| formula | symmetry | system | experiment | functional | calculated E_g^dir [eV] |
|---|---|---|---|---|---|
| M'-YTaO4 | P2/c | on the r2SCAN structure | YTaO4 (C2/c): optical gap 5.0 eV (single crystal, absorption edge from Tauc plots of polarized transmittance) | G0W0 from r2SCAN | 6.76 |
| Ag2 K1 P1 S4 | I-42m | geometry: r2SCAN | - | G0W0 from HSE06 | 3.49 |
| Cs2 Ge3 Te8 Zn1 | P2₁2₁2₁ | - | band gap 1.07 eV (orthorhombic) | rVV10 | 0.31 |
| As1 Nb2 Rb3 Se11 | Cc | - | - | hybrid DFT (HSE06) | 2.09 |
| Cr2 Ni1 O4 | Fd-3m | - | optical gap 1.8 eV (spinel, ceramic, 298 K, direct-transition plot, UV-Vis absorption) | HSEsol | 3.33 |
| Tl2S | R3 | on the r2SCAN+rVV10 structure | band gap 1.12 eV (anti-CdI2-type superstructure, optical absorption) | HSE06 with spin-orbit coupling | 1.34 |
| α-NaSbS₂ | - | geometry: r2SCAN | NaSbS2 (alloy, Fm-3m): smallest direct gap 2.0 eV (film, optical absorption) | hybrid DFT (HSE06) | 1.59 |
| Se1 Zn1 | - | - | band gap 2.67 eV (zincblende) | DFT-PBEsol | 1.24 |
| cubic Rb₂SnBr₆ | - | geometry from r2SCAN plus rVV10 nonlocal correlation | - | r2SCAN0 | 3.17 |
| 1T-GeI₂ | - | geometry from r2SCAN plus rVV10 nonlocal correlation | band gap 2.59 eV (optical measurement) | G0W0 from r2SCAN, plus r2SCAN's shift by spin-orbit coupling | 2.74 |
| cubic diamond (C) | - | - | smallest direct gap 7.12 eV (diamond, onset of direct absorption, natural diamond, optical absorption) | DFT (r2SCAN) | 5.90 |
| Cl3 Ta1 | C2/m | - | - | r2SCANh | 1.32 |